DFT results

Task: estimate the PW91 result for P substituting for O (next to 2 Nb) in ZrNbO4 [P-4m2] (1 in 16) (remark: doubtful: it includes the strain energy of another functional's geometry).
Answer: substitution energy E_sub 5.28 eV

Task: estimate the r²SCAN result for neutral Mo_W in WMoSi4 [Cmme] (36-atom host supercell, chemical potentials taken from the elemental phases) (remark: doubtful: it includes the strain energy of another functional's geometry).
Answer: ΔE_f -0.46 eV

Q: What does r²SCAN give for O_N (site 2 of 7) in Y3Sc2Al2N7 [R3m] (on 1 of 21 sublattice sites) (remark: doubtful)?
A: The substitution energy E_sub is -2.88 eV.

Task: estimate the PBE result for Na4SeS [P4/mmm] (remark: doubtful: the cell isn't fully relaxed).
Answer: enthalpy of mixing ΔH_mix from the Fm-3m end members Na2S and Na2Se 8.197 meV/atom

Task: estimate the PBE result for the (001) MnP-type NiSi surface (film 11.2 angstroms in thickness).
Answer: mean distance to the closest neighbouring atom 2.285 Å, geometric slab thickness excluding atomic radii 9.897 Å and minimum interatomic distance 2.260 Å

Task: estimate the PET-MAD-S 1.6 (machine-learned potential) result for neutral Li_i in Al7Te10 [R32] (34-atom supercell, Te-rich conditions).
Answer: ΔE_f -1.58 eV

Q: What does PBE+D3 give for the (10-10) SiC surface [P6_3/mmc] (film 4.9 angstroms in thickness) (remark: doubtful: it includes the strain energy of another functional's geometry)?
A: The γ_surf is 3.03 J m-2.
Experimentally, SiC (phase not stated) has a mean surface energy of 2.8 J/m² (ceramic).

Task: estimate the HSE06@PBE result for the (10-10) In3AlGa2P3As3 surface [P31m] (film 12.3 angstroms in thickness).
Answer: theoretical bandgap energy 1.60 eV

Q: What does PBEsol give for Ni_Pd (next to 4 Au and 8 Pd) in MgPd6Au [P4/mmm] (on 1 of 24 sublattice sites)?
A: The DOS within ~0.4 eV of E_F is 0.916 states/eV per atom, the spin polarization near the Fermi level is -6.80 %, the total magnetic moment per cell is 1.319 Bohr magnetons and the maximum spin magnetic moment on a single atom is 0.524 Bohr magnetons.

Task: estimate the PBE+D3(BJ) result for a 2D form of Ge2CO2 [I-4m2] (number of layers: 4).
Answer: conduction band minimum below the vacuum level 6.09 eV

Q: What does PET-OMat-S+D3(BJ) (machine-learned potential) give for neutral V_S in 2H-MoS2 [P6_3/mmc] (24-atom supercell, Mo-rich conditions)?
A: The ΔE_f is 1.87 eV.

Q: What does PBEsol give for Re substituting for Nb in rhombohedral KNbO3 [R3m] (1 in 7)?
A: The unit cell dimension a is 5.615 Å, the unit-cell parameter c is 6.883 Å, the average distance from the impurity site to the 6 nearest atoms is 1.922 Å and the lattice volume change on a per-atom basis is -2.271 %.

Q: What does PBE give for the (010) surface of RuAl2N3 [Pmmn] (4.2 Å film)?
A: The theoretical bandgap energy is 0.00 eV.

Task: estimate the PBEsol result for neutral V_Pt in Pt (27-atom host supercell, chemical potentials taken from the elemental phases) (remark: doubtful).
Answer: ΔE_f 0.91 eV
When Pt (fcc, Fm-3m) is measured, the vacancy formation energy is 1.49 eV (monovacancy, from mono- and divacancy analysis of self-diffusion).

Q: What does PBEsol give for a neutral In-on-Al antisite (site 1 of 3) in InAl3N3P [Cm] (24-atom cell)?
A: The DOS within ~0.4 eV of E_F is 0.123 states/eV per atom.

Task: estimate the PBEsol result for the (110) TiGeSi surface [Fdd2] (film 10.6 angstroms in thickness).
Answer: γ_surf 1.83 J m-2

Q: What does PBE give for the (110) MoCoSi surface [F-43m] (film 3.9 angstroms in thickness)?
A: The WF is 4.59 eV.

Task: estimate the r²SCAN result for neutral V_O (site 4 of 5) in K3TaNb2O9 [Amm2] (simulation box of 30 atoms).
Answer: average outward movement of the atoms coordinating the defect site 0.197 Å and max. displacement of host atoms 0.284 Å

Q: What does PBE give for the (11-20) ScCuS2 surface [P3m1] (film 9.3 angstroms in thickness)?
A: The valence band maximum below the vacuum level is 4.87 eV.

Task: estimate the PBE result for the (100) surface of Hf2PbSi [Pmn21] (4.0 Å film).
Answer: mean distance to the closest neighbouring atom 2.770 Å, geometric slab thickness excluding atomic radii 3.775 Å and minimum interatomic distance 2.711 Å

Task: estimate the PBEsol result for the (100) LaFe2AsN surface [Cmcm] (film 3.8 angstroms in thickness) (remark: doubtful).
Answer: theoretical bandgap energy 0.00 eV

Q: What does PET-OMAD-S (machine-learned potential) give for neutral V_Ge (9-fold site) in Ta5Ge3 [Fmmm] (32-atom supercell, Ta-rich conditions)?
A: The ΔE_f is 1.02 eV.

Task: estimate the PET-OMat-S (machine-learned potential) result for the (11-20) WC-type NbN surface [P-6m2] (film 14.8 angstroms in thickness).
Answer: γ_surf 2.72 J m-2

Task: estimate the PBEsol result for neutral Pt_Cu in PtCuAl4 [P4/mmm] (24-atom host supercell, chemical potentials taken from the elemental phases).
Answer: ΔE_f -2.11 eV

Q: What does LDA give for the (11-20) MgSnSSe surface [R3m] (film 7.8 angstroms in thickness)?
A: The γ_surf is 0.52 J m-2.

Task: estimate the PBEsol result for the (001) C11b MoSi2 surface (film 7.8 angstroms in thickness).
Answer: DOS within ~0.2 eV of E_F 0.513 states/eV per atom

Q: What does PBEsol give for Ba3Al2TiO8 [Cm]?
A: The theoretical largest gap near E_F is 2.302 eV and the theoretical electronic gap between occupied and empty levels is 2.302 eV.

Task: estimate the AM05 result for a neutral Al vacancy (4-fold site) in SrAl4 [I4/mmm] (25-atom cell).
Answer: DOS within ~0.4 eV of E_F 0.327 states/eV per atom

Q: What does HSE06@PBE give for the (100) surface of YTaO4 [P21] (15.5 Å film)?
A: The theoretical smallest direct gap is 4.888 eV.
In experiments on bulk YTaO4 (C2/c), the band gap is 5.0 eV (transmittance).

Task: estimate the PET-OMAD-S (machine-learned potential) result for Mg2SnSiN4 [Pc].
Answer: K_0 145 GPa

Task: estimate the PBE result for Zr_Hf (site 1 of 2) in Hf2VN3 [P-3m1] (x_Zr = 8.33%).
Answer: DOS within ~0.4 eV of E_F 0.463 states/eV per atom

Q: What does HSE06 give for a sheet of KYF2I2 [R3m] (1 layer)?
A: The theoretical bandgap energy is 0.00 eV.